Crystal  Space group  Case  Method  Calculated smallest direct gap [eV]  experiment
α-cristobalite O2Si  P41212, no. 92  -  PBE  5.610  O2Si (P42/mnm): optical gap = 8.75 eV (single crystal, 290 K, optical absorption threshold)
O4Pb3Sn  I4mm, no. 107  isolated sheet, 1 layer  HSE06@PBE  3.263  -
Se5Te  C2, no. 5  (100) slab, 5.3 Å film  PBE0@PBE  2.182  -
tiemannite (HgSe)  -  (110) slab, 19.9 Å film  HSE06+D3(BJ)  0.515  bulk HgSe (F-43m): band gap = 0.0 eV (zero-gap material)
PbSO3  P21/m  -  HSE06@PBE  4.432  -
AsGa4Sb3  Cm, no. 8  (010) slab, 8.5 Å film  PBEsol  0.957  bulk GaAs0.25Sb0.75 (alloy, F-43m): band gap = 0.68 eV (polycrystal, 300 K, optical)
ZnO  F-43m  -  r2SCAN  1.128  band gap = 3.27 eV (zinc blende)
In2SeS  P63mc  sheet, 3 layers  HSE06@PBE  1.641  -